At the HISS level, AgHg2InSe4 (I-42m) (-3% biaxial strain in the (001) plane, other dimensions held) shows a theoretical smallest direct gap of 0.874 eV, an energy relative to the unstrained cell of 19.93 meV/atom and a mean in-plane stress, positive in tension of -4.074 GPa.
According to BEEF-vdW, Pb₂Sb₂O₄BrCl (Amm2) (+0.8% uniaxial strain along [001]) has a volume of 20.8 Å³/atom.
At the mBEEF level, LaSiGe (P6/mmm) shows a density of states within about 0.2 eV of the Fermi level of 0.685 states/eV per atom.
At the HSE level, L10 CoPt (P4/mmm) shows a density of states within about 0.2 eV of the Fermi level of 0.391 states/eV per atom, a spin polarisation near the Fermi level of -44.48 % and a largest spin moment on one atom of 2.360 μB. Experimentally, it has an ordered moment of 1.7 μB (for Co, on a powder).
According to HSE06+D3(BJ), TiWS₂Se₂ (P3̄m1) (at 6 GPa) has a theoretical band gap of 0.00 eV.
According to r²SCAN+D3(BJ)-ATM, Ca₄Ta₂O₉ (P6₃/m) (remark: without LO-TO splitting) has a top optical phonon of 827 cm-1.
According to r²SCAN, GaAl3BAs5 (R3m) has an energy of formation of -0.36 eV/atom.
At the HSE level, AlBNP (Pmc2₁) (remark: doubtful: it includes the strain energy of another functional's geometry) shows an energy of formation of -0.64 eV/atom.